First-principles data

[PBE0] orthorhombic ordered Hf0.5Zr0.5O2 (Pmmn): calculated band gap = 6.59 eV
[MACE-MPA-0 (machine-learned potential)] hexagonal AuIrMn6 (P-6m2) (remark: without LO-TO splitting): highest optical phonon frequency at Γ = 200 1/cm
[PET-OMat-S (machine-learned potential)] chalcopyrite AgGaSe2 (I-42d), +1.6% uniaxial strain along [100]: elastic strain energy = 0.717 meV atom⁻¹, σ_uniaxial (tensile > 0) = 0.546 GPa
[r2SCAN] antifluorite Na2Se: volume = 25.9 Å³ per atom [lab value: volume = 26.31 Å³/atom (diffraction)]
[PBE0@PBE] orthorhombic AlGa2Sb3 (Imm2), P = 6 GPa: calculated smallest direct gap = 2.216 eV
[Stillinger-Weber (force field)] trigonal ordered ZnS0.5Se0.5 (P3m1), uniaxial strain ε = +3% along [11-20]: elastic strain energy = 5.059 meV atom⁻¹, σ_uniaxial (tensile > 0) = 2.580 GPa
[r2SCAN] orthorhombic AlYO3 (Imma), uniaxial strain ε = -0.75% along [100]: elastic strain energy = 0.717 meV atom⁻¹, σ_uniaxial (tensile > 0) = -2.774 GPa
[PBE] tetragonal NiMnAl2 (P4/mmm): volume = 12.6 Å³ per atom
[PBEsol] monoclinic ordered Zr0.5Ti0.5O2 (C2/m), uniaxial strain ε = +2.4% along [010]: d_max from O to its first coordination shell = 2.201 angstrom, average transverse strain = -0.595 %
[LDA] Al3In (I4/mmm), +2% biaxial strain in the (001) plane, other dimensions held (remark: without LO-TO splitting): highest optical phonon frequency at Γ = 232 1/cm
[LDA] hexagonal InAs (P63mc), fixed InP cell: calculated band gap = 0.23 eV [lab value: InAs (wurtzite, P63mc): band gap = 0.48 eV (nanostructure, 10 K, polarized photocurrent spectroscopy)]
[PBEsol] In4GaP2As3 (Imm2), +3% biaxial strain in the (100) plane: calculated band gap = 0.00 eV